1. orthorhombic C2CoLu (Amm2, #38): revPBE formation enthalpy -0.28 eV per atom
2. LiH (Fm-3m): BEEF-vdW TO phonon wavenumber at the Brillouin zone centre 550 cm-1; vs expt.: zone-centre TO phonon 583.97 cm⁻¹
3. portlandite CaH2O2: optB88-vdW isotropic shear modulus 23.4 GPa, aggregate Young's modulus 58.4 GPa, isotropic Poisson ratio ν 0.250, elastic tensor component C11 107 GPa, elastic tensor component C12 34.2 GPa, elastic tensor component C13 13.5 GPa; vs expt.: shear modulus 20.9 GPa (single crystal, Brillouin scattering), Young's modulus 51.4 GPa (single crystal, Brillouin scattering), Poisson's ratio 0.23 (single crystal, Brillouin scattering), C11 102 GPa (single crystal, Brillouin scattering), C12 32 GPa (portlandite, single crystal, Brillouin spectroscopy), C13 8.4 GPa (portlandite, single crystal, Brillouin spectroscopy)
4. pyrite-type NiS2 (Pa-3): revPBE bulk elastic modulus 84 GPa; vs expt.: bulk modulus 109 GPa (vaesite, isothermal, linear P-V fit to 4 GPa, static compression)
5. CuCd(SeO3)2 (P21/c): PBE lattice constant a 7.370 angstrom, lattice parameter b 11.878 angstrom, c-axis length 7.429 angstrom, β 95.89 °
6. spinel-type C4K2N4Zn: r2SCAN0 theoretical smallest direct gap 9.01 eV
7. ottemannite S3Sn2: revPBE (remark: it relaxed far from the starting structure) formation enthalpy -0.37 eV per atom; vs expt.: formation enthalpy -263.59 kJ/mol (298 K)
8. cubic CoSe2 (Pa-3, #205): rVV10 spin contribution to the Co magnetic moment 0.90 μB
9. ClK: optB88-vdW bulk elastic modulus 20 GPa; vs expt.: bulk modulus 17.4 GPa (NaCl structure, 298 K, adiabatic)
10. orthorhombic GeP4Rb4Se12 (Pca21, #29): revPBE+D3 theoretical VBM–CBM gap 1.28 eV; vs expt.: GeP4Rb4Se12 (orthorhombic): band gap 2.0 eV
11. tetragonal BiCuOSe (P4/nmm, #129): r2SCAN+D4 elastic tensor component C33 110 GPa, elastic tensor component C44 30.2 GPa, elastic tensor component C66 46.5 GPa
12. orthorhombic Au2V (Cmcm, #63): LAK (remark: in its own antiferromagnetic order) net magnetic moment μ 0.00 μB per atom